DFT results

formula & space group & case & measured & theory & remark & result \\
\hline
InAlO3 & R3m & under biaxial strain of -2.25% in the (10-10) plane, other dimensions fixed & - & MACE-MPA-0 (machine-learned potential) & - & energy relative to the unstrained structure 15.12 meV per atom; mean in-plane normal stress in the tension-positive convention -10.19 GPa \\
HfWO5 & I4mm & - & - & PBEsol & - & electron band mass 0.43 m_e \\
MnCo7 & P4/mmm & +2.4% biaxial strain in the (001) plane & - & PBEsol & - & a-axis lattice constant 3.551 Å; lattice parameter c 6.742 Å; ρ 9.130 g/cm^3; mean nearest-neighbour (NN) spacing 2.445 Å; shortest bond length from Co to its first coordination sphere 2.442 Å; longest Co–X distance (X = first-shell neighbor) 2.511 Å \\
Pb3Sn2TiO9 & Pm & -0.8% biaxial strain in the (001) plane & - & HSE03 & - & computed bandgap energy 2.87 eV \\
Cd4TeSe2S & P-42m & - & - & Stillinger-Weber (force field) & - & B_0 52 GPa \\
TaMoS2Se2 & P3m1 & - & - & rev-vdW-DF2 & - & average DOS within approximately ±0.4 eV of the Fermi level 0.352 states/eV per atom \\
Pb2ZrHfO6 & Pmm2 & - & - & r2SCAN & - & computed bandgap energy 2.62 eV \\
Zr3GeO8 & I-42m & ε_biax = -0.8% in the (001) plane & - & PBE & - & out-of-plane strain ε_⊥ for the (001) orientation 0.605 % \\
Sn3S2Se & P-3m1 & +1.8% [0001]/[1-100] shear strain & - & PBE & - & energy relative to the unstrained structure 1.187 meV per atom; shear stress 0.813 GPa \\
IrPt2NiAl4 & Pmm2 & cell parameters taken from IrCo2NiAl4 & - & PBE & - & average DOS within approximately ±0.2 eV of the Fermi level 0.335 states/eV per atom \\
ordered Sc0.5Al0.5N & R-3m & ε_biax = -1% in the (11-20) plane & - & PET-OMat-S (machine-learned potential) & - & energy relative to the unstrained structure 3.181 meV per atom; mean in-plane normal stress in the tension-positive convention -5.101 GPa \\
In3AlP3As & Aem2 & under uniaxial strain of -0.5% in the [010] direction & - & SevenNet-0 (machine-learned potential) & - & V/N 25.5 A^3/atom \\
CaHoPd2 & Fm-3m & ε_biax = -1.5% in the (001) plane & - & PBE & not the ground state & magnetic moment per atom 0.90 μB per atom \\
HfSnO4 & P21/c & - & - & PBEsol & - & ΔE relative to R-3m -93.46 meV per atom \\
Zr6AlSb & C2/m & +2% biaxial strain in the (001) plane & - & PBE & - & average DOS within approximately ±0.2 eV of the Fermi level 1.067 states/eV per atom \\
GeSi11 & Pmm2 & - & - & PBE & - & harmonic average of the effective mass of holes over crystal directions 0.208 m_e \\
CoFe & Pmm2 & - & CoFe (phase not stated): density 8031 kg/m³, or 8.031 g/cm³ & PBEsol & - & a-axis lattice constant 2.782 Å; cell length b 3.954 Å; lattice parameter c 7.907 Å; ρ 8.764 g/cm^3; mean nearest-neighbour (NN) spacing 2.406 Å; shortest bond length from Co to its first coordination sphere 2.393 Å \\
potassium tellurate(IV) & P-3 & ε_biax = -3% in the (0001) plane & unstrained K2TeO3 (P-3): volume 20.11 Å³/atom (diffraction) & PBEsol & - & V/N 19.1 A^3/atom \\
NaAuH2O2 & Pm & - & - & PBEsol & - & ΔE_f -0.70 eV per atom \\
NiZnInSn & P3m1 & - & - & SevenNet-0 (machine-learned potential) & - & modulus of rigidity (Hill average) 18.19 GPa; Young's modulus (Voigt–Reuss–Hill average) 50.50 GPa; C11 95.63 GPa; C12 62.56 GPa; C13 60.93 GPa; C33 124.1 GPa \\
Hf2ZrTi3N6 & Cm & ε_biax = -1% in the (001) plane & - & PBEsol & - & a-axis lattice constant 13.37 Å; cell length b 3.073 Å; lattice parameter c 6.230 Å; ρ 8.996 g/cm^3; mean nearest-neighbour (NN) spacing 2.111 Å; shortest bond length from Ti to its first coordination sphere 2.044 Å \\
CdS & P63mc & at 12 GPa & CdS (F-43m) at ambient pressure: volume 24.81 Å³/atom (diffraction) & PBEsol & - & V/N 21.6 A^3/atom \\
CdNi2Cl6 & - & two-dimensional structure & - & PBE & - & magnetic moment per atom 0.44 μB per atom \\
CdHgTe2 & R3m & - & - & PET-MAD-S 1.6 (machine-learned potential) & - & ΔE_f -0.40 eV per atom \\